Simulation summary

1. Rb16K7CuRh8Cl48 (space group Cm): GGA-PBEsol volume 31 Å³/atom
2. Ru2MoAl (space group Fm-3m): r²SCAN volume 14 Å³/atom
3. Mn3Ge (space group Cmcm): r²SCAN volume 15 Å³/atom
4. LaAu3Sn2 (space group P6/mmm): r²SCAN volume 23 Å³/atom
5. alpha-MnMoO4 (space group C2/m): r²SCAN volume 14 Å³/atom; vs expt.: volume = 14.23 Å³/atom (diffraction)
6. Ba2TeF2 (space group I4/mmm): r²SCAN+rVV10 volume 26 Å³/atom
7. LaMgSn2 (space group I-42m): r²SCAN volume 27 Å³/atom
8. MgZr(PO4)2·4H2O (space group P-1): r²SCAN+rVV10 volume 10 Å³/atom; vs expt.: volume = 9.85 Å³/atom (diffraction)
9. ReO2F3 (space group Cmce): r²SCAN+rVV10 volume 15 Å³/atom
10. Sr2SiS4 (space group P21): r²SCAN volume 25 Å³/atom
11. Li2HgSiSe4 (space group I-42m): r²SCAN+rVV10 volume 24 Å³/atom
12. Sr2CdZnS4 (space group I-42m): r²SCAN volume 29 Å³/atom
13. double perovskite Ba2ZnOsO6: r²SCAN volume 13 Å³/atom
14. YAlO3 perovskite: GGA-PBEsol volume 10 Å³/atom; vs expt.: YAlO3 (P63/mmc): volume = 12.34 Å³/atom (diffraction)
15. Zr2In3 (space group P4/m): r²SCAN+rVV10 volume 22 Å³/atom
16. Bi2O2(SeO4) (space group C2/c): HSE volume 14 Å³/atom
17. Cu2GaBS4 (space group I-4): HSE volume 16 Å³/atom
18. Pd2AuBi (space group P4/mmm): r²SCAN+rVV10 volume 18 Å³/atom
19. AgGe12Si16As3 (space group P1): r²SCAN volume 22 Å³/atom
20. Mo2RuB2 (space group P4/mnc): r²SCAN volume 11 Å³/atom
21. KBa2O (space group Cmme): r²SCAN+rVV10 volume 55 Å³/atom
22. CaAl2Si2 (space group P-3m1): r²SCAN volume 21 Å³/atom; vs expt.: volume = 21.11 Å³/atom (diffraction)
23. CeRh2As2 (space group P4/nmm): r²SCAN volume 18 Å³/atom
24. Sr4Hf3O10 (space group I4/mmm): r²SCAN volume 14 Å³/atom
25. V3W2O12 (space group Pbcn): r²SCAN volume 16 Å³/atom
26. Ti3Zn2In2 (space group Cmmm): r²SCAN volume 18 Å³/atom
27. ZrGeO4 (space group I41/amd): r²SCAN volume 12 Å³/atom; vs expt.: ZrGeO4 (I41/a): volume = 10.41 Å³/atom (diffraction)
28. cubic ZrP: r²SCAN volume 19 Å³/atom; vs expt.: volume = 18.30 Å³/atom (diffraction)
29. BiCoS (space group P213): r²SCAN+rVV10 volume 17 Å³/atom
30. Bi25GaO39 (space group P1): HSE volume 17 Å³/atom
31. CaLaCrTiO6 (space group Pc): r²SCAN+U volume 12 Å³/atom
32. Sc2Hf2N3 (space group C2/m): r²SCAN volume 13 Å³/atom